First-principles data

| Compound | Space group | Case | Functional | Remark | Result | lab value |
|---|---|---|---|---|---|---|
| titanium vanadium fluoride TiVF6 | R-3, No. 148 | - | r2SCAN+U | - | calculated band gap 0.75 eV | - |
| thortveitite-type Sc2Ge2O7 | C2/m | - | r2SCAN | - | formation energy -2.76 eV per atom | - |
| potassium copper vanadium selenide K2CuVSe4 | Fddd, No. 70 | - | PBE | - | density 3.66 g/cm³; energy above competing phases 12 meV/atom; cohesive energy 3.54 eV/atom | - |
| rubidium copper chloride RbCuCl3 | Pbcn, No. 60 | - | r2SCAN | - | formation energy -1.38 eV per atom | - |
| potassium copper oxide KCu2O3 | I4_1/amd, No. 141 | - | r2SCAN | - | calculated band gap 0.00 eV | - |
| silver manganese fluoride AgMnF3 | Pm-3m, No. 221 | - | r2SCAN+U | - | largest atomic moment 4.19 μB; magnetisation 0.00 T; lead of parallel spins over the best other order -20 meV per magnetic atom | - |
| Ti9O | C2/m | - | PBE | - | magnetic moment 0.00 μB per atom | - |
| Ca2ZrTeO6 | R3, No. 146 | - | r2SCAN | - | formation energy -2.69 eV per atom | - |
| Tl3GaCl6 | P21/c | - | PBE | - | magnetic moment 0.00 μB per atom | - |
| rubidium chromium oxide RbCr3O8 | C2/m, No. 12 | - | r2SCAN+rVV10 | - | bulk modulus 35 GPa | - |
| SrCoGe2O6 | R-3, No. 148 | double counting: following, kelvin: 600 | PBEsol+DMFT at 600 K | - | magnetic ions' share of the states at the poorer edge of the gap by DMFT, taken as 0 if there is no gap or a wide band sets it 1 %; mean lasting moment of the Co atoms by DMFT 2.9 μB | - |
| Ba3ZnON2 | P4/mmm, No. 123 | - | r2SCAN | - | shear modulus 30 GPa; Young's modulus 77 GPa | - |
| manganese cobalt zinc hydride MnCo6ZnH2 | Fm-3m, No. 225 | - | PBE | - | volume 9.3 Å³ per atom | - |
| GeNb2O7 | P2/c, No. 13 | - | r2SCAN | - | volume 12.5 Å³ per atom | - |
| anti-Th3P4-type Sm4Bi3 | - | - | r2SCAN | 4f moments left out | largest atomic moment 0.31 μB; magnetisation 0.14 T; size of the spin polarisation at Fermi level 18 %; lead of parallel spins over the best other order 14 meV per magnetic atom | - |
| lithium chromium hafnium oxide LiCrHfO4 | Imma, No. 74 | - | r2SCAN | - | largest atomic moment 2.40 μB; magnetisation 0.00 T; lead of parallel spins over the best other order -27 meV per magnetic atom | - |
| radium manganese oxide Ra2MnO4 | Imm2, No. 44 | - | r2SCAN+rVV10 | - | formation energy -2.59 eV per atom | - |
| aluminum chromium vanadium oxide Al2CrV2O11 | P1, No. 1 | - | r2SCAN | - | formation energy -2.51 eV per atom | - |
| Cs2ReCl6 | Fm-3m | - | r2SCAN+rVV10 | - | largest atomic moment 1.83 μB; magnetisation 0.00 T; lead of parallel spins over the best other order -8 meV per magnetic atom | - |
| BaZnSiO4 | P6_3, No. 173 | - | PBE | - | volume 15.4 Å³ per atom | - |
| double perovskite Sr2YTaO6 | - | - | HSE06 | - | calculated least direct gap 5.55 eV; density 6.41 g/cm³; energy above competing phases -36 meV/atom | band gap = 4.7 eV (powder, diffuse reflectance) |
| MnB4O7 | R-3, No. 148 | - | r2SCAN+U | - | calculated least direct gap 4.92 eV | - |
| MnFeGaO4 | Cm | - | r2SCAN+U | - | largest atomic moment 3.99 μB; magnetisation 0.00 T; size of the spin polarisation at Fermi level 100 %; lead of parallel spins over the best other order -56 meV per magnetic atom | MnFeGaO4 (spinel, Fd-3m): saturation moment per atom = 0.119 μB (quenched) |
| europium bismuth arsenide Eu2BiAs | P6_3/mmc, No. 194 | - | r2SCAN | - | largest atomic moment 6.66 μB; magnetisation 0.00 T; size of the spin polarisation at Fermi level 0.0 %; lead of parallel spins over the best other order -18 meV per magnetic atom | - |